Calculated properties

ZrHfN₂O (I4mm), in the HfTiN₂O lattice / HSE06 / theoretical smallest direct gap: 3.118 eV
Cu₂MgSiSe₄ (Pmn2₁), +0.5% strain applied along the [010] axis / HSE06 / theoretical energy band gap: 2.14 eV
NiVGe (P6̄2m) / SevenNet-l3i5 (machine-learned potential) / V/N: 13.1 Å^3/atom
ZnS (P3m1) / HSE06 / theoretical smallest direct gap: 3.311 eV; vs observed: ZnS (β, zincblende, F-43m): band gap 3.84 eV
Cr₄WTa₅ (P4/mmm) / r2SCAN / formation energy per atom: 0.08 eV per atom
IrLa₂O₅ (I4/m), (100) plane strained biaxially by -1.6% / optB88-vdW / density of states N(E) averaged over approximately EF ± 0.4 eV: 0.581 states/eV per atom
GaIn₃N₃Sb (Amm2) / r2SCAN+SOC / V/N: 18.6 Å^3/atom
hexagonal RhB / MACE-MPA-0 (machine-learned potential) (remark: without LO-TO splitting) / highest optical phonon frequency at Γ: 421 cm-1
Mo₅W (P3̄m1) / HSE12s (remark: doubtful: the k-mesh, or the interpolation on it, may be too coarse) / density of states N(E) averaged over approximately EF ± 0.2 eV: 0.350 states/eV per atom
CuCo2Sn2 (Pmma) / mBEEF (remark: doubtful: the run may have ended in a false, metastable or unconverged electronic or spin state) / density of states N(E) averaged over approximately EF ± 0.2 eV: 0.461 states/eV per atom / spin polarization ratio near the Fermi energy: -19.74 % / largest single-site spin moment (m_max): 1.117 Bohr magnetons
CdPb₃Se₄ (I4/mmm), at a pressure of 8 GPa / M06-SX / theoretical smallest direct gap: 0.194 eV
Pd5Ag (C2/m) / optB88-vdW / density of states N(E) averaged over approximately EF ± 0.2 eV: 1.684 states/eV per atom
C20H17N3O3 (P1) / rVV10 / distance from C to its farthest first-shell neighbor: 1.513 Å
C₁₄H₁₂Cl₆Si₂ (P1̄), at a pressure of 1 GPa / LDA (remark: doubtful) / mh* (harmonic average over directions): 5.389 m_e
PdPtCo₆ (P4/mmm), +3.6% strain applied along the [110] axis / PBEsol+SOC / net spin moment: 1.39 μ_B/atom
CuTiHf (P4/nmm), (110) plane strained biaxially by -1.5% / r2SCAN / perpendicular strain ε⊥ along the (110) normal: 1.518 %
1T-NbTe₂ (P3̄m1) / optB88-vdW / V/N: 28.7 Å^3/atom; vs observed: NbTe2 (C2/m): volume 26.20 Å³/atom (diffraction)
ZnHgSe₂ (Pm) / HSE06 (remark: doubtful: it includes the strain energy of another functional's geometry) / relative energy taking the Cm atomic ordering with 58% unlike-species pairs as zero: 3.358 meV atom⁻¹
CdAu₂GeTe₄ (I4̄2m) / PET-OMat-S (machine-learned potential) (remark: without LO-TO splitting) / highest optical phonon frequency at Γ: 194 cm-1
Hg₅SnSe₅Te (P2/m), at a pressure of 3 GPa / PBEsol / V/N: 23.1 Å^3/atom
HfFeNi6 (P4/mmm), -1% uniaxial strain along [001] / OFR2 / density of states N(E) averaged over approximately EF ± 0.2 eV: 0.560 states/eV per atom / spin polarization ratio near the Fermi energy: -45.49 % / largest single-site spin moment (m_max): 3.081 Bohr magnetons
Mg2VO3 (Immm), +1% uniaxial strain along [010] / r2SCAN / V/N: 9.5 Å^3/atom
δ-Sb₂Te, +3% [112̄0]/[11̄00] shear strain / vdW-DF-cx / density of states N(E) averaged over approximately EF ± 0.2 eV: 0.075 states/eV per atom
NiCaSi₂ (Cmmm) / PET-OMat-S (machine-learned potential) / formation energy per atom: -0.55 eV per atom
AlInIr₄Mn₂ (P4/mmm) / rVV10 / formation energy per atom: -0.28 eV per atom
Ca₄BaTe₃Se₂ (Cm) / r2SCAN / theoretical smallest direct gap: 2.416 eV
Na₂CsAs (R3m) / PBEsol / lowest zone-center optical phonon frequency (negative if imaginary): 42.51 cm-1
Al₂CuPt₂CoTa₂ (P4̄m2) / LDA / density of states N(E) averaged over approximately EF ± 0.2 eV: 0.663 states/eV per atom / spin polarization ratio near the Fermi energy: -38.19 % / largest single-site spin moment (m_max): 0.846 Bohr magnetons
U₂N₂Te (I4/mmm), +5.4% [100]/[001] shear strain / PBEsol+SOC / net spin moment: 0.67 μ_B/atom
AlInPAs (Pmm2), at a pressure of 1.5 GPa / PBEsol / mh* (harmonic average over directions): 0.192 m_e
CdI2-type SiS₂ / PET-OMat-S+D3(BJ) (machine-learned potential) / K0: 51 GPa
SrMoS4 (I41/amd), +3% biaxial strain in the (001) plane / PET-OMat-S+D3(BJ) (machine-learned potential) / V/N: 29.4 Å^3/atom